Compound, Symmetry, Case, Theory, Theoretical band gap [eV], lab value
Ag2S3, R-3m, pressure: 7.5 GPa, LDA, 0.00, -
Au4B, R-3m, -, optB88-vdW, 0.00, -
Sc3BiSe2, Immm, -, rSCAN, 0.00, -
Ta8Ge, I4/mmm, -, HISS, 0.00, -
Ga5AsSb4, I-4, -, HSE06, 0.86, "GaAs0.2Sb0.8 (alloy, F-43m): band gap = 0.68 eV (polycrystal, 300 K, optical)"
RhCu2Al4, Cmmm, -1% biaxial strain in the (001) plane, PBEsol, 0.00, -
Pb2BiNbO6, R3, -, HLE17, 2.61, -
Ag2HgSiSeTe3, Cm, "Cm site ordering, fraction of unlike pairs = 67%", M06-2X, 3.19, -
Pt2NiAl3, R3m, -, HSE06, 0.00, -
PtPd2Au, P4/mmm, +3% biaxial strain in the (001) plane, WC, 0.00, -
MgZn4S3Se2, R3m, -, vdW-DF-cx, 1.56, -
InGa3Sb3As, R3m, -1% [11-20] uniaxial strain, HSE06, 0.53, -
K2UO4, I4/mmm, -, sX-LDA, 3.66, -
AuSnBi, F-43m, -, r2SCAN+rVV10, 0.00, -
LiSb3O4Br2, Amm2, +1% biaxial strain in the (100) plane, optB88-vdW, 1.71, -
1T-VS2, P-3m1, pressure: 1.5 GPa, r2SCAN+D3(BJ), 0.00, -
ZrSnSe4, -, "nanosheet, biaxial in-plane strain ε = +0.5%", LDA (VWN)+SOC, 0.00, -
Ti6C, P-31m, on the lattice of Hf6C, HSE12s, 0.00, -
C9H9NO2, P-1, (001)-plane biaxial strain: +1.2%, HSE06+D3, 4.10, -
Al5P2Bi3, Imm2, in the Al5P2Sb3 lattice, HSE06, 0.36, -
Nb16AgAu, C2/m, -, HSE06, 0.00, -
Y4CoCuS2, Amm2, (001)-plane biaxial strain: +1.5%, PBEsol+DMFT, 0.00, -
Cr3N2, R-3c, -, HSE06, 0.00, -
β-WB, Cmcm, "(001) plane strained biaxially by +2.4%, remaining dimensions unchanged", HSE06, 0.00, "unstrained WB (Cmcm): band gap = 0 eV (a metal, no gap)"
chalcopyrite AgGaSe2, -, "[001], [110] shear strain component = +2.25%", HSE06, 1.45, "unstrained AgGaSe2 (I-42d): band gap = 1.8 eV (powder, optical band gap)"
Na2MnF6, P-31m, spins alternating (11-20) planes, GW (G0W0 from r2SCAN), 7.16, -
Al6Si5, R-3c, -1% [0001] uniaxial strain, TPSS, 0.66, -
ZrSnSe2S2, P-4, pressure: 3 GPa, LDA, 0.85, -
W3Hf2Ta3C8, P2/m, in the Cr3Hf2Ta3C8 lattice, vdW-DF2, 0.00, -
SiBr4, I-43m, pressure: 2 GPa, revM06, 7.02, -
C5H4O3, P21/c, pressure: 6 GPa, DD-PBE0, 5.60, -
Ni3Ge, Fm-3m, -, r2SCAN, 0.00, -